First-principles data

formula  symmetry  case  theory  remark  calculated band gap E_g [eV]  expt.
Sr3Mg3N4  #10  -  DFT-r2SCAN  doubtful: so small a gap may close between the k-points  0.08  -
Ta7NbC2N2  Pm  -1.2% biaxial strain in the (010) plane  DFT (LDA)  -  0.00  -
Ti4CN3  Cmmm  -1% biaxial strain in the (001) plane  DFT (LDA)  -  0.00  -
B1 muriate of potash  -  -  DFT-HSE06  -  6.66  band gap = 8.7 eV (single crystal, direct)
Sc3In2N5  #139  -  DFT (LDA)  -  0.26  -
Mg2LaTe3F  #187  +1.6% biaxial strain in the (0001) plane  PBE0@PBE  -  3.24  -
Co2NiPt2CuAl6  Pmm2  +2.4% uniaxial strain along [001]  DFT-PBEsol  -  0.00  -
BaSrHf2O6  I-42m  -2% biaxial strain in the (110) plane  DFT-PBE  -  3.98  -
niobium(III) nitride  #225  at 9 GPa  AM05  -  0.00  NbN (δ, cubic, Fm-3m) at ambient pressure: band gap = 0 eV (a metal, no gap)
Mo4S3Se2Te3  Pm  +3% biaxial strain in the (001) plane, other dimensions held  DFT (LDA)  -  0.37  -
β-Ge3N4  P63/m  started as P63/m  DFT-PBEsol  -  2.12  -
wurtzite aluminum monophosphide  -  -  PBE0@PBE  -  3.33  AlP (F-43m): band gap = 2.45 eV (300 K)
ScTaO4  Cmmm  -  DFT-HSE06  -  4.13  -
wurtzite zinc telluride  -  at 6 GPa  DFT-HSE06  -  2.61  ZnTe (P63mc): band gap = 2.3 eV (nanostructure, micro-photoluminescence of single nanowires at room temperature)
lanthanum scandium oxide  #156  on the lattice of LaLuO3  DFT-PBE  -  3.42  unstrained LaScO3 (Pnma): band gap = 6.0 eV (onset of optical conductivity)
Hg5Sn  #155  +3% uniaxial strain along [0001], other dimensions held  DFT-PBE  -  0.00  -